Q: What does HSE06@PBE give for hexagonal K₃Sb?
A: The calculated electronic band gap is 1.0 eV.
In the lab, it shows a band gap of 1.1 eV (hexagonal, n-type photocathode).

Task: estimate the DFT-PBEsol result for SrCa₃F₈ (strontium calcium fluoride) (Pm3̄m).
Answer: G_Hill 39.17 GPa, Young's modulus (Voigt–Reuss–Hill average) 101.6 GPa, highest Γ-point phonon frequency of the simulation cell 393.1 cm⁻¹, energy of mixing ΔE_mix (reference states: CaF₂ and SrF₂, both in space group Fm3̄m) 11.82 meV atom⁻¹, Hill-averaged Poisson ratio 0.297 and vL (polycrystal) 6.174 km/s

Q: What does DFT-PBE give for 6H-SiC (P6₃mc) (uniaxial [0001] strain of -1.5%)?
A: The effective mass of electrons is 0.44 m₀.
As measured, unstrained SiC (6H, P63mc) has an electron mass of 0.69 m_e.

Q: What does DFT-PBEsol give for AlCl3 (R-3c)?
A: The calculated electronic band gap is 3.4 eV.

Task: estimate the DFT-PBEsol result for GaAlN2 (P3m1).
Answer: volumetric mass density 4.741 g/cm3, mean NN distance 1.909 Å, cell length a 3.146 Å, lattice constant c 5.096 Å and mean distance between the nitrogen site and the 4 closest atoms 1.922 Å

Q: What does SCAN give for Tl₂NaRhF₆ (thallium sodium rhodium fluoride) (Fm3̄m) (remark: doubtful)?
A: The directional harmonic mean hole mass ⟨1/mh*⟩⁻¹ is 8.318 m₀.

Task: estimate the DFT-r2SCAN result for BaCO₃ (R3m) (uniaxial [0001] strain of +1.5%).
Answer: atomic volume 15 Å³/atom
Measurements on unstrained BaCO3 (Pnma) find a volume of 15.19 Å³/atom (diffraction).

Q: What does DFT-HSE06 give for cubic InP (F4̄3m) (uniaxial [001] strain of +0.75%)?
A: The calculated smallest valence-to-conduction band gap at the same k-point is 1.254 eV.
In experiments on unstrained InP (F-43m), the band gap is 1.35 eV (300 K).

Task: estimate the RPBE result for δ-TiN (uniaxial [111] strain of -1%).
Answer: atomic volume 10 Å³/atom
In the lab, unstrained TiN (Fm-3m) shows a volume of 9.49 Å³/atom (diffraction).

Q: What does PBE+D3 give for c-BN (at 4 GPa)?
A: The calculated smallest valence-to-conduction band gap at the same k-point is 8.882 eV.
In the lab, BN (hexagonal (layered), P63/mmc) shows a smallest direct gap of 6.42 eV (film, 300 K, photocurrent excitation spectroscopy).

Q: What does DFT-PBEsol give for matlockite-type BaFCl (P4/nmm) (at 6 GPa)?
A: The cell length a is 4.214 Å, the lattice constant c is 6.970 Å, the volumetric mass density is 5.147 g/cm3, the mean NN distance is 2.727 Å, the shortest bond length from Cl to its first coordination sphere is 3.040 Å and the maximum first-shell bond length around chlorine is 3.237 Å.
Experimentally, BaFCl (tetragonal, P4/nmm) at ambient pressure has a density of 4.51 g/cm³ (291 K). Experimentally, BaFCl (PbFCl type, P4/nmm) at ambient pressure has a = 4.394 Å.

Task: estimate the PBE+SOC result for Ti2In (I4/mmm).
Answer: electronic DOS in a window of about ±0.2 eV centered on the Fermi energy 1.142 states/eV per atom and ⟨vF⟩ 2.563 10⁵ m/s